lautite (CuAsS) (No. 62) by PET-OMAD-S (machine-learned potential) → cell volume per atom 18.9 A^3/atom [experimental value: volume 19.35 Å³/atom (298 K, diffraction)]